Formula, Symmetry, System, Method, Remark, Result, experiment
In2NP, P3m1, "(11-20) surface, 5.8 Å film", LDA, -, electron affinity (EA) 4.96 eV, -
beta-InSe, -, "2D sheet, 3 layers", HSE06@PBE, -, theoretical VBM–CBM gap 1.38 eV, "InSe (P63/mmc): band gap = 1.34 eV (as the energy of the lowest free exciton, at 17 K, by optical absorption, on a single crystal)"
TiIrSi, "Pnma, no. 62", "(010) slab, 7.7 Å film", PBEsol, -, WF 4.73 eV, -
In2SeS, "P-3m1, no. 164", "2D sheet, 2 layers", PBEsol+D3, -, ionization potential 5.75 eV, -
Si3CGe2, "P3m1, no. 156", "(11-20) slab, 7.3 Å film", PBE, -, "near-Fermi-level density of states (DOS, window half-width ≈ 0.2 eV) 0.227 states/eV per atom", -
C3Si, "P-4m2, no. 115", "neutral missing C atom (next to 2 C and 2 Si), under +1% of biaxial strain in the (001) plane, 32-atom cell", HSE06, doubtful, total magnetization of the cell 0.000 μ_B, -
LaTaN2F2, "Cmc21, no. 36", -, PBE, -, harmonic mean of the directional hole effective masses 1.672 m_0, -
WSiC2, "R3m, no. 160", "(11-20) slab, 6.2 Å film", PBE, -, ionization potential 4.68 eV, -